Calculated properties

Formula & Symmetry & Case & measured & Functional & Result \\
\hline
Fe5Ni & C2/m & +2.4% uniaxial strain along [010] & - & GGA-PBE & net spin moment 2.27 μB/atom \\
BaSrTi2O6 & Fm-3m & - & - & GGA-PBEsol & incompressibility 182 GPa \\
Hf5SiN8 & R-3m, no. 166 & under 10 GPa pressure & - & GGA-PBEsol & atomic volume 11.7 Å^3/atom \\
NaTlSb2Se4 & C2/m, no. 12 & uniaxial [001] strain of +1% & - & SevenNet-0 (machine-learned potential) & atomic volume 28.4 Å^3/atom \\
rutile hafnium(IV) oxide & - & - & HfO2 (phase not stated): formation enthalpy -271 kcal/mol (298 K) & GGA-PBE & E_f -3.60 eV per atom \\
GaAl3As4 & Amm2 & +2.4% biaxial strain in the (100) plane & unstrained Ga0.25Al0.75As (alloy, F-43m): band gap 2.0 eV (300 K, indirect, Schottky barrier photoresponse) & PW91 & theoretical band gap E_g 0.80 eV \\
Bi3SbTe6 & R3m & +1% biaxial strain in the (001) plane, other dimensions held & - & PBE+D3(BJ) & avg. NN distance r_NN 3.096 Å; distance from antimony to the closest atom in its first coordination shell 3.032 Å; d_max from Sb to its first coordination shell 3.180 Å \\
YbMg2Sb2 & P-3m1 & +1.5% biaxial strain in the (0001) plane & unstrained YbMg2Sb2 (P-3m1): a = 4.65, c = 7.54 Å (diffraction) & GGA-PBEsol & lattice constant a 4.694 Å; lattice parameter c 7.332 Å; crystallographic density D_x 5.521 g/cm^3; avg. NN distance r_NN 2.938 Å; distance from magnesium to the closest atom in its first coordination shell 2.867 Å; d_max from Mg to its first coordination shell 2.912 Å \\